Calculated properties

Q: What does GGA-PBE give for CaTiB4C4 (P4/m)?
A: The D(E) averaged from about 0.2 eV below to about 0.2 eV above EF is 0.134 states/eV per atom.

In the lab, unstrained AlN (wurtzite, P63mc) shows a band gap of 6.0 eV (300 K).
Task: estimate the HSE06@PBE result for w-aluminum nitride (under uniaxial strain of +1.2% in the [0001] direction).
Answer: calculated Eg^dir 5.537 eV

Q: What does SevenNet-0 (machine-learned potential) give for PtNi7Ge7Si (Cm) ((001) in-plane biaxial strain of +0.8%)?
A: The average volume per atom is 14 Å³/atom.

Q: What does GGA-PBEsol give for MgHfSc2 (Pmm2) (at 8 GPa)?
A: The average volume per atom is 20 Å³/atom.

Q: What does GGA-PBEsol give for NaMn7O7F (P3m1) (+1.6% uniaxial strain along [0001]) (remark: not the ground state)?
A: The highest spin moment of any atom is 4.457 μB.

Task: estimate the r²SCAN result for copper thiophosphate (Cu3PS4) (Pm) ((001) in-plane biaxial strain of +1.6%).
Answer: cell length a 6.008 Å, unit-cell parameter b 4.007 Å, lattice parameter c 5.905 Å, ρ_calc 4.088 g/cm^3, average nearest-neighbor distance 2.182 Å and minimum distance from Cu to its nearest neighbors 2.226 Å

Task: estimate the DFT-LDA result for Ta3VO10 (Pm) (constrained to the Ta3NbO10 lattice).
Answer: reciprocal of the direction-averaged inverse hole effective mass 2.847 m0

Task: estimate the CHGNet 0.3.0 (machine-learned potential) result for PtSnS (P213) (under +3.38% shear between [110] and [001]).
Answer: energy relative to the unstrained structure -0.725 meV atom⁻¹ and shear stress σs -0.014 GPa

Task: estimate the PET-OMat-S (machine-learned potential) result for SnGeC12 (R3m).
Answer: formation energy 0.9 eV atom⁻¹

Measurements on InN (F-43m) find a highest zone-centre phonon of 457 cm⁻¹ (film, Raman scattering).
Q: What does LAK give for B1 indium nitride ((001) in-plane biaxial strain of +1.5%) (remark: without LO-TO splitting)?
A: The highest-frequency Γ mode without LO–TO splitting is 313 cm-1.

Task: estimate the GGA-PBEsol result for NaAgFBr (R3m).
Answer: CBM effective mass 0.34 m0

Task: estimate the GGA-PBE result for HfVO4 (Cmmm).
Answer: ρ_calc 7.134 g/cm^3, average nearest-neighbor distance 1.971 Å, cell length a 6.574 Å, unit-cell parameter b 6.658 Å, lattice parameter c 3.121 Å and avg. NN distance at the Hf site (6 neighbors) 2.080 Å

Q: What does GGA-PBE give for BaSrRu2O6 (Imm2) ((001) in-plane biaxial strain of -2.4%)?
A: The D(E) averaged from about 0.2 eV below to about 0.2 eV above EF is 0.410 states/eV per atom, the spin polarization around the Fermi energy is -32.51 %, the highest spin moment of any atom is 1.308 μB, the energy relative to the unstrained structure is 14.00 meV atom⁻¹ and the mean in-plane stress (negative in compression) is -7.239 GPa.

Experiment gives Zr0.5Nb0.5C (alloy, Fm-3m) a Young's modulus of 451 GPa (before irradiation).
Q: What does SevenNet-l3i5 (machine-learned potential) give for NbZrC2 (P4/nmm)?
A: The VRH shear modulus G is 155.7 GPa, the polycrystalline Young's modulus (Hill) is 386.1 GPa, the C11 is 449.6 GPa, the C12 is 195.5 GPa, the C13 is 95.67 GPa and the C33 is 551.8 GPa.

As measured, TaCo2 (P63/mmc) has a = 4.73, c = 15.42 Å (C36). As measured, TaCo2 (α, MgZn2 type, P63/mmc) has a density of 12.73 g/cm³ (X-ray density, X-ray diffraction).
Q: What does GGA-PBEsol give for C36 TaCo2 (P63/mmc)?
A: The ρ_calc is 13.55 g/cm^3, the average nearest-neighbor distance is 2.472 Å, the cell length a is 4.698 Å, the lattice parameter c is 15.32 Å and the avg. NN distance at the Ta site (16 neighbors) is 2.783 Å.

Q: What does GGA-PBE give for sodium indate (NaInO2) (R-3m)?
A: The total (electronic + ionic) dielectric constant is 11.

Task: estimate the PBE0@PBE result for cubic lithium sulfide ((110) in-plane biaxial strain of +2.4%).
Answer: calculated Eg^dir 5.656 eV

Q: What does RPBE give for Tl9Sb2AsS9 (P3m1) (+1% biaxial strain in the (11-20) plane)?
A: The calculated Eg^dir is 1.647 eV.

Task: estimate the GGA-PBEsol result for Ag2AuSn (P3m1) ((0001) in-plane biaxial strain of +1%).
Answer: average volume per atom 19 Å³/atom

Task: estimate the r²SCAN result for cuprous chromite (CuCrO2) (C2/m) (under uniaxial strain of +1.6% in the [001] direction).
Answer: net spin moment 0.0 μ_B/atom

Q: What does GGA-PBE give for a 2D form of gallium(II) sulfide (GaS) (uniaxial strain of -0.8% in the sheet plane, transverse to the shortest primitive vector)?
A: The wavenumber of the lowest-lying optical phonon at the Brillouin zone centre (negative if imaginary) is 67.93 cm-1.

Q: What does MACE-MPA-0 (machine-learned potential) give for Zn2SSe (Cm) ((100) in-plane biaxial strain of +1%)?
A: The energy relative to the unstrained structure is 1.777 meV atom⁻¹ and the mean in-plane stress (negative in compression) is 1.277 GPa.

Experimentally, unstrained CdS (F-43m) has a volume of 24.81 Å³/atom (diffraction).
Task: estimate the Stillinger-Weber (force field) result for zinc-blende CdS (F-43m) (+1.5% uniaxial strain along [111]).
Answer: average volume per atom 25 Å³/atom

Q: What does HSE06@PBE give for Zn4Te3S (Cm) (under uniaxial strain of +3% in the [010] direction)?
A: The calculated Eg^dir is 1.403 eV.